Computed values

* alpha-Sn (Fd-3m): r2SCAN+rVV10 atomic volume 34.9 Å^3/atom [experiment: volume 34.19 Å³/atom (diffraction)]
* Ca1 Fe2 O24 P5 S1 Sb2 (P1, no. 1): r2SCAN+U atomic volume 12.8 Å^3/atom
* Al1 Co1 Fe6 (P4/mmm, no. 123): r²SCAN atomic volume 11.8 Å^3/atom
* Ag2 K1 P1 S4 (I4̄2m, no. 121): HSE atomic volume 23.2 Å^3/atom [experiment: volume 22.56 Å³/atom (diffraction)]
* Hf1 O12 V4 (R3̄, no. 148): HSE atomic volume 16.3 Å^3/atom
* Au1 Cs1 Sn15 Te15 (P1, no. 1): r²SCAN atomic volume 33.6 Å^3/atom
* Tc2 Zr1 (Fd3̄m, no. 227): r²SCAN atomic volume 17.0 Å^3/atom [experiment: Tc2 Zr1 (P63/mmc): volume 17.01 Å³/atom (diffraction)]
* Co1 Cu1 Pt2 (P4/mmm, no. 123): r²SCAN atomic volume 13.5 Å^3/atom
* Pd1 Pt1 Se2 (P4₂/mmc, no. 131): r²SCAN atomic volume 21.8 Å^3/atom
* Pt4Cu3Au12 (P63/m): r²SCAN atomic volume 16.2 Å^3/atom
* Ag3Co3TiO8 (P2/m): r2SCAN+U+rVV10 atomic volume 11.0 Å^3/atom
* Cl1 In7 Na1 O32 V7 (P1, no. 1): r2SCANh atomic volume 13.6 Å^3/atom
* Bi1 Rh2 Y5 (I4/mcm, no. 140): r²SCAN atomic volume 25.9 Å^3/atom
* double perovskite Ba₂ScNbO₆ (Fm3̄m, no. 225): HSE atomic volume 13.8 Å^3/atom
* K3Al3Sb4 (Pnna): r²SCAN atomic volume 34.0 Å^3/atom
* Ca5Al6V4O24 (C2): HSE atomic volume 12.4 Å^3/atom
* InNbO3 (P21/c): r2SCAN+rVV10 atomic volume 14.2 Å^3/atom
* Ac2CoSi (P-6m2): r2SCAN+rVV10 atomic volume 29.8 Å^3/atom
* Ba1 F20 Nb6 Sr2 (P2₁/m, no. 11): r²SCAN atomic volume 16.0 Å^3/atom
* Al1 F31 Mg3 O1 Zn12 (Cm, no. 8): r2SCAN+rVV10 atomic volume 11.2 Å^3/atom
* Ag1 Al7 Bi1 Cu15 Ga8 Te32 (P1, no. 1): HSEsol atomic volume 27.2 Å^3/atom
* Cu16 Pd1 S16 Si8 Te16 Zn7 (P2, no. 3): r2SCANh atomic volume 21.9 Å^3/atom
* Ca2 Hf1 O6 Ti1 (P2₁/c, no. 14): r²SCAN atomic volume 11.9 Å^3/atom
* Hf5Zr2N2 (C2/m): r²SCAN atomic volume 18.2 Å^3/atom